Computed values

1. YCoSi (P4/nmm, #129): PBEsol softest optical mode frequency at q = 0 (negative if unstable) 135.8 cm⁻¹
2. TiPdP, (001) film, roughly 11 angstroms thick, using the ordered phase's crystallographic axes, outermost titanium atoms replaced by vanadium: PBEsol average DOS within approximately ±0.2 eV of the Fermi level 0.823 states/eV per atom, spin polarization near EF 2.23 %, maximum site-projected spin moment 1.618 μB
3. In3Ga2PAs4 (Cm), (010) surface, 4.2 Å film: HSE06 electron affinity χ 3.35 eV
4. FePd4Co2Pt2 (C2/m): MACE-MPA-0 (machine-learned potential) V/N 14.3 A^3/atom
5. ordered CsCl0.75Br0.25 (Pm-3m, #221), neutral Cl vacancy (V_Cl), 32-atom host supercell, chemical potentials taken from the elemental phases: HSE06 (remark: doubtful: it includes the strain energy of another functional's geometry) formation energy 4.48 eV
6. Ta2Ti (P63/mmc, #194): r2SCAN formation energy 0.15 eV per atom
7. Y3AgAl3Ge2 (P-62m), (10-10) surface, 18.1 Å film: PBEsol average DOS within approximately ±0.2 eV of the Fermi level 0.459 states/eV per atom
8. TiCu2Ga (Fm-3m), (110) surface, 4.2 Å film: LDA calculated E_gap 0.00 eV
9. Y4ZnSe3 (Pm-3m, #221), Hg replacing Zn (Hg_Zn), 1 out of 4: MACE-MPA-0 (machine-learned potential) substitutional energy -0.14 eV
10. KPbBr3 (Cmcm): r2SCAN V/N 35.0 A^3/atom
11. GaAl6P6Sb (Cm, #8): PBEsol average DOS within approximately ±0.4 eV of the Fermi level 0.068 states/eV per atom
12. TiAlN2 (I-42d), neutral Al vacancy, 32-atom cell: PBEsol average DOS within approximately ±0.4 eV of the Fermi level 0.434 states/eV per atom
13. MgIn8 (I4/mmm, #139), Cu replacing Mg (Cu_Mg), 1 out of 4: r2SCAN average DOS within approximately ±0.4 eV of the Fermi level 0.430 states/eV per atom
14. ZrMn6AlIn4Sn (P-6m2, #187): PBEsol magnetization M 0.98 μB/atom
15. quadruple perovskite YMn3Al4O12: HSE06 (remark: not the ground state) VRH Poisson's ratio 0.235, longitudinal sound speed in the polycrystalline material 9.284 km/s, aggregate shear-wave velocity VS 5.463 km/s, Debye temperature derived from elastic moduli 861.5 K
16. Bi2S3 (P-1, #2), Ti replacing Bi (Ti_Bi) (site 2 of 3), 1 out of 12: HSE06 (remark: doubtful) calculated maximum bandgap in the neighbourhood of the Fermi energy 1.257 eV; vs measured: undoped Bi2S3 (Pnma): band gap = 1.3 eV (direct)
17. Y5CuTe4 (I4/m): HSE06 (remark: doubtful: it includes the strain energy of another functional's geometry) formation energy -1.29 eV per atom
18. Tl2PtCl6 (Fm-3m, #225): HSE06 V/N 27.9 A^3/atom; vs measured: volume = 25.79 Å³/atom (diffraction)
19. ordered Si0.5Ge0.25Sn0.25 (I212121, #24), Pb replacing Si (Pb_Si) (next to 2 Ge and 2 Si), 1 out of 16: HSE12+SOC calculated maximum bandgap in the neighbourhood of the Fermi energy 0.800 eV, calculated occupied-unoccupied gap 0.800 eV
20. ordered ScTe0.5S0.5 (R3m, #160), neutral Te vacancy (V_Te), 28-atom host supercell, chemical potentials taken from the elemental phases: mBEEF (remark: doubtful: it includes the strain energy of another functional's geometry) formation energy 3.43 eV
21. Cd3Zn3Se5Te (P3m1), Ga substituting for Zn (site 2 of 3), 1 in 12: HSE06 calculated occupied-unoccupied gap 0.000 eV
22. Ba2Cu4SnGe3 (P-4m2), neutral Ge vacancy (4-fold site), 30-atom cell, from the pure elements: PBEsol (remark: doubtful: it relaxed to a cell whose proportions differ from the given one's by over 8%) formation energy 1.10 eV
23. FeSi-type RuGe, Br replacing Ge (Br_Ge), 1 out of 16: r2SCAN unit-cell parameter a 4.885 Å, ⟨dNN⟩ (dopant site, 13-fold coordination) 2.897 Å, relative variation of the volume per atom 1.912 %
24. CaNi3Sb2 (100) (C2/m, #12), film thickness 14.2 Å: PBEsol surface formation energy 1.13 J/m2